Mo2SSe2Te (Cm), at 1 GPa / PBE+D3(BJ) / mean atomic volume 19.8 A^3/atom
barium bismuth tantalum oxide Ba₂BiTaO₆ (#25), +1.5% biaxial strain in the (100) plane / HSE06@PBE / calculated direct band gap 3.314 eV [measured: Ba2BiTaO6 (R-3): band gap = 3.2 eV (film, 40 nm, optical absorption)]
NiAl₂ intermetallic (#225), on the lattice of AuAl2 / SevenNet-0 (machine-learned potential) / longitudinal sound speed in the polycrystalline material 4.768 km/s / transverse acoustic velocity v_T in polycrystalline form 2.748 km/s / Debye temperature derived from elastic moduli 342.9 K
Li₂MgSi₂O₆ (#148) / HSE06@PBE / calculated direct band gap 5.577 eV
PbSi4C5 (R3m), -0.5% uniaxial strain along [0001] / PET-OMat-S (machine-learned potential) / elastic strain energy 0.401 meV/atom / axial stress under uniaxial loading (tensile positive) -2.137 GPa
InCrO3 (R3c) / r2SCAN / highest spin moment of any atom 2.858 Bohr magnetons [measured: InCrO3 (Pnma): ordered moment = 2.5 μB (for Cr, 1.5 K, neutron powder diffraction)]
ScNiP (F-43m) / PBEsol+U / mean atomic volume 14.4 A^3/atom
SnSeTe (P3m1) / LDA / density of states within about 0.4 eV of the Fermi energy 0.525 states/eV per atom
AgInSe2 (I4/mcm) / LDA (VWN) / density of states within about 0.2 eV of the Fermi energy 0.036 states/eV per atom
AuAsSSe (#38), at 1 GPa / PBEsol / density of states within about 0.2 eV of the Fermi energy 0.198 states/eV per atom / mean carrier speed at the Fermi energy 5.981 10⁵ m/s
cubic ZrOS / PBEsol / bulk modulus 144 GPa
Li₂AgSn intermetallic (#216) / rev-vdW-DF2 / density of states within about 0.2 eV of the Fermi energy 0.276 states/eV per atom / mean carrier speed at the Fermi energy 9.835 10⁵ m/s
FeTe (Cmcm), on the lattice of VTe / r2SCAN / magnetic moment per atom 0.00 Bohr magnetons per atom
Rb2WBr6 (Fm-3m) / rev-vdW-DF2 / density of states within about 0.2 eV of the Fermi energy 1.102 states/eV per atom
cubic perovskite BiAlO₃ (#221) / LDA / total energy with respect to the R3c structure 26.51 meV/atom
gadolinium nickel boride Gd₄Ni₁₃B₄ (#65) / PBE+U / magnetic moment per atom 1.34 Bohr magnetons per atom
cubic antiperovskite Cu₃AgN / PBEsol (remark: doubtful) / density of states within about 0.4 eV of the Fermi energy 0.316 states/eV per atom
AlBN2 (Pmma), at 3 GPa / HSE06@PBE / calculated direct band gap 4.151 eV
ordered Mg₀.₄Zn₀.₆O (#8), -1.5% biaxial strain in the (001) plane, other dimensions held / rigid-ion Morse (force field) / elastic strain energy 5.211 meV/atom / average in-plane stress (tensile positive) -4.868 GPa
LiAg₂Al intermetallic (#225) / PBE+D3(BJ) / formation energy from the elements -0.28 eV/atom
KAlHf2O6 (Amm2) / r2SCAN / conduction-band effective mass 0.57 mₑ
lanthanum aluminum oxide LaAlO₃ (#74) / PBE / calculated energy gap 3.82 eV [measured: LaAlO3 (amorphous): band gap = 5.6 eV]
cobalt nickel silicide Co₂NiSi₆ (#164), at 12 GPa / r2SCAN / mean atomic volume 11.9 A^3/atom
hafnium tin platinum selenide HfSnPtSe₆ (#156) / SevenNet-0+D3(BJ) (machine-learned potential) / G_H 13.57 GPa / polycrystalline Young's modulus (Hill) 35.99 GPa / c11 88.07 GPa / c12 36.13 GPa / c13 19.23 GPa / c33 32.22 GPa